Calculated properties

1. MoN [I4/mmm]: DFT-PBE average volume per atom 12.1 Å3/atom; vs lab value: MoN (P63mc): volume = 10.01 Å³/atom (diffraction)
2. AgIn [P3m1]: DFT-PBE average volume per atom 22.0 Å3/atom
3. O4 Si1 W1 [No. 109]: MACE-MPA-0 (machine-learned potential) average volume per atom 10.2 Å3/atom
4. ordered Li2ZnSi0.5Ge0.5O4 [No. 6]: vdW-DF average volume per atom 11.3 Å3/atom